First-principles data

delta′-Ti2N [I41/amd]; SevenNet-l3i5 (machine-learned potential); formation energy -1.36 eV/atom [experimental value: Ti2N (P42/mnm): formation enthalpy -397.4 kJ/mol (handbook value quoted as experimental)]
YCr3Co4O12 [Im-3, cubic]; PBE+U; volume 9.5 Å³/atom
Ba2InNbO6 [P4/mmm], -0.5% biaxial strain in the (001) plane; DFT-PBE; volume 14.7 Å³/atom
NbSbCl [R3m, rhombohedral]; PBE+D2; density of states within about 0.2 eV of the Fermi level 0.511 states/eV per atom; mean Fermi velocity 4.325 10⁵ m/s
C5HfN8 [I-4]; HSE06@PBE; calculated band gap 2.19 eV
SiGe [Fm-3m]; DFT-PBEsol; density of states at the Fermi level 0.451 states/eV per atom; mean Fermi velocity 13.92 10⁵ m/s
HfZrGe2O8 [P2, monoclinic]; DFT (LDA); electron effective mass 0.49 m_e
In2SeS, free-standing 2D crystal, +1% biaxial strain in its plane; SevenNet-0 (machine-learned potential); energy relative to the unstrained cell 1.420 meV/atom; mean in-plane stress, positive in tension 0.634 N/m
Ca2ZnGe3H2 [Pm, monoclinic], -0.8% biaxial strain in the (100) plane; DFT-PBE; volume 17.7 Å³/atom
Li4Ni3AlO8 [R-3m, rhombohedral]; DFT-r2SCAN; magnetic moment 0.19 μB/atom
HfTaO4 [Cmmm, orthorhombic]; MACE-MPA-0 (machine-learned potential); bulk modulus 223 GPa
GaAlN2 [R-3m, rhombohedral], +2% biaxial strain in the (0001) plane; PET-MAD-S 1.6 (machine-learned potential); volume 9.1 Å³/atom
ScTaO4 [Pc, monoclinic], at 3 GPa; SevenNet-l3i5 (machine-learned potential); volume 11.0 Å³/atom
KGdIr2S6 [P4/mmm, tetragonal], at 4 GPa; PBEsol+U; density of states within about 0.2 eV of the Fermi level 0.770 states/eV per atom; spin polarisation near the Fermi level -2.08 %
Ba2RuPbO6 [P4/mmm], +3.6% uniaxial strain along [100]; DFT-PBE (remark: doubtful); density of states within about 0.2 eV of the Fermi level 0.160 states/eV per atom; spin polarisation near the Fermi level -19.98 %
TiO2-II [Pbcn, orthorhombic]; DFT-PBEsol; lowest optical phonon at the zone centre (negative if imaginary) 147.0 cm⁻¹; mean electronic relative permittivity 7.511; long-wavelength refractive index (mean over directions) 2.741 [experimental value: TiO2 (anatase, I41/amd): refractive index 2.52 (mean index); TiO2 (rutile, P42/mnm): electronic permittivity 7.37 (weighted mean over directions)]